Computed values

r²SCAN+U run on Li₂MnO₃ [P31m, trigonal] (remark: the magnetic order is undecided) finished: maximum atomic magnetic moment μ_max = 2.60 Bohr magnetons, saturation magnetization = 0.65 T, ferromagnetic stabilization energy relative to the lowest competing magnetic order = 0.4 meV per magnetic atom [measured: Li2MnO3 (C2/m): ordered moment = 2.345 μB (for Mn, 6 K, neutron powder diffraction)]
r2SCAN meta-GGA run on CrNi₃B₄ [Pm, monoclinic] finished: maximum atomic magnetic moment μ_max = 0.51 Bohr magnetons, saturation magnetization = 0.09 T, magnitude of the spin polarization at the Fermi level = 21 %, ferromagnetic stabilization energy relative to the lowest competing magnetic order = 1 meV per magnetic atom
r2SCAN meta-GGA run on Rb2LiEuCl6 [Fm-3m] (remark: the magnetic order is undecided) finished: maximum atomic magnetic moment μ_max = 6.12 Bohr magnetons, saturation magnetization = 0.25 T, ferromagnetic stabilization energy relative to the lowest competing magnetic order = 0.0 meV per magnetic atom
r2SCAN meta-GGA run on KV₄C₂O₃ [P6₃/mmc, hexagonal] finished: maximum atomic magnetic moment μ_max = 0.91 Bohr magnetons, saturation magnetization = 0.00 T, magnitude of the spin polarization at the Fermi level = 0.0 %, ferromagnetic stabilization energy relative to the lowest competing magnetic order = -42.4 meV per magnetic atom
r²SCAN+U+rVV10 run on MoI3Cl6 [R-3] finished: maximum atomic magnetic moment μ_max = 2.11 Bohr magnetons, saturation magnetization = 0.00 T, ferromagnetic stabilization energy relative to the lowest competing magnetic order = -8.6 meV per magnetic atom
r²SCAN+U run on FeF₃ [R3̄, rhombohedral] finished: maximum atomic magnetic moment μ_max = 4.09 Bohr magnetons, saturation magnetization = 0.00 T, ferromagnetic stabilization energy relative to the lowest competing magnetic order = -9.5 meV per magnetic atom [measured: FeF3 (R-3c): saturation magnetisation = 0.004 T (300 K, weak ferromagnetic moment); FeF3 (pyrochlore, Fd-3m): ordered moment = 3.32 μB (for Fe, neutron diffraction)]
r2SCAN meta-GGA run on Ni₇O₈ [Fm3̄m, cubic] finished: maximum atomic magnetic moment μ_max = 1.57 Bohr magnetons, saturation magnetization = 0.00 T, ferromagnetic stabilization energy relative to the lowest competing magnetic order = -168.1 meV per magnetic atom
r2SCAN meta-GGA run on GdCoB₄ [Pbam, orthorhombic] (remark: the magnetic order is undecided) finished: maximum atomic magnetic moment μ_max = 6.93 Bohr magnetons, saturation magnetization = 0.19 T, magnitude of the spin polarization at the Fermi level = 19 %, ferromagnetic stabilization energy relative to the lowest competing magnetic order = 0.0 meV per magnetic atom
r2SCAN meta-GGA run on USbAs [P4/nmm, tetragonal] finished: maximum atomic magnetic moment μ_max = 2.11 Bohr magnetons, saturation magnetization = 0.00 T, magnitude of the spin polarization at the Fermi level = 0.0 %, ferromagnetic stabilization energy relative to the lowest competing magnetic order = -23 meV per magnetic atom
r²SCAN+U run on PdF2-type NiF₂ [Pa3̄, cubic] finished: maximum atomic magnetic moment μ_max = 1.76 Bohr magnetons, saturation magnetization = 0.00 T, ferromagnetic stabilization energy relative to the lowest competing magnetic order = -10 meV per magnetic atom [measured: NiF2 (rutile, P42/mnm): ordered moment = 2 μB (for Ni)]
DFT (PBE) run on EuNiPt [P6₃/mmc, hexagonal] finished: maximum atomic magnetic moment μ_max = 6.64 Bohr magnetons, saturation magnetization = 1.28 T, magnitude of the spin polarization at the Fermi level = 81 %, ferromagnetic stabilization energy relative to the lowest competing magnetic order = 3 meV per magnetic atom
r2SCAN meta-GGA run on EuPdAu₄ [R3m, rhombohedral] finished: maximum atomic magnetic moment μ_max = 6.76 Bohr magnetons, saturation magnetization = 0.68 T, magnitude of the spin polarization at the Fermi level = 59 %, ferromagnetic stabilization energy relative to the lowest competing magnetic order = 4 meV per magnetic atom
r2SCAN meta-GGA run on MnTiN₂ [P3m1, trigonal] finished: maximum atomic magnetic moment μ_max = 3.42 Bohr magnetons, saturation magnetization = 0.00 T, ferromagnetic stabilization energy relative to the lowest competing magnetic order = -491 meV per magnetic atom
r2SCAN meta-GGA run on EuB₈O₇N₄ [P1, triclinic] (remark: the magnetic order is undecided) finished: maximum atomic magnetic moment μ_max = 6.75 Bohr magnetons, saturation magnetization = 0.39 T, magnitude of the spin polarization at the Fermi level = 84 %, ferromagnetic stabilization energy relative to the lowest competing magnetic order = 0.0 meV per magnetic atom
r²SCAN+U run on CrOCl₂ [Immm, orthorhombic] (remark: the magnetic order is undecided) finished: maximum atomic magnetic moment μ_max = 1.84 Bohr magnetons, saturation magnetization = 0.31 T, magnitude of the spin polarization at the Fermi level = 100 %, ferromagnetic stabilization energy relative to the lowest competing magnetic order = 0.5 meV per magnetic atom
r²SCAN+U+rVV10 run on BaFe₂O₄ [Ama2, orthorhombic] finished: maximum atomic magnetic moment μ_max = 3.65 Bohr magnetons, saturation magnetization = 0.00 T, ferromagnetic stabilization energy relative to the lowest competing magnetic order = -321 meV per magnetic atom [measured: BaFe2O4 (gamma, stuffed tridymite, orthorhombic Cmc2_1, Cmc21): ordered moment = 3.74 μB (for Fe, 300 K, neutron powder diffraction)]